Crystal & Symmetry & Theory & Result & experiment \\
\hline
CsCl-type TiCo & - & HSE06+D3 & bulk modulus 169 GPa & bulk modulus 154 GPa \\
chalcocyanite (CuSO$_4$) & - & MACE-MPA-0 (a learned potential that was trained on PBE), at its own relaxed structure and not DFT's & formation energy -0.98 eV/atom & formation enthalpy -184.36 kcal/mol (chalcocyanite) \\
cotunnite-type SnCl$_2$ & Pnma, No. 62 & PBE & volume 30.9 Å³/atom & volume 26.49 Å³/atom (diffraction) \\
cubic La$_2$Zr$_2$O$_7$ & Fd-3m, No. 227 & HSEsol & volume 13.9 Å³/atom & volume 14.35 Å³/atom (diffraction) \\